First-principles data

TlReO4 (No. 2)
functional: r2SCAN+rVV10
mass density: 7.41 g/cm^3
atomization energy per atom: 5.27 eV atom⁻¹
experiment: TlReO4 (phase not stated): density = 6.89 g/cm³

Na2PtH2 (I4/mmm)
functional: HSE
calculated VBM–CBM gap: 0.00 eV

MgMnO(BO3) (No. 14)
functional: r2SCAN+U+rVV10
cell volume per atom: 9.6 Å³/atom

KPd3O6 (No. 12)
functional: HSE06+D3
ΔH_f: -0.51 eV atom⁻¹

CaMgTe2 (No. 122)
functional: HSEsol
calculated smallest valence-to-conduction band separation at the same k-point: 3.50 eV
mass density: 3.50 g/cm^3
E_hull (compound itself excluded from the hull): 168 meV atom⁻¹

Sr2MnScO6 (No. 225)
functional: r²SCAN
net magnetization: 0.36 μB per atom

Ca2FeO4 (No. 61)
functional: r2SCAN+U
calculated smallest valence-to-conduction band separation at the same k-point: 0.49 eV

Cu2GeSe3 (No. 1)
functional: r²SCAN
ΔH_f: -0.22 eV atom⁻¹
experiment: Cu2GeSe3 (Cc): formation enthalpy = -173.9 kJ/mol (powder, 298 K, EMF with a solid Cu+ electrolyte)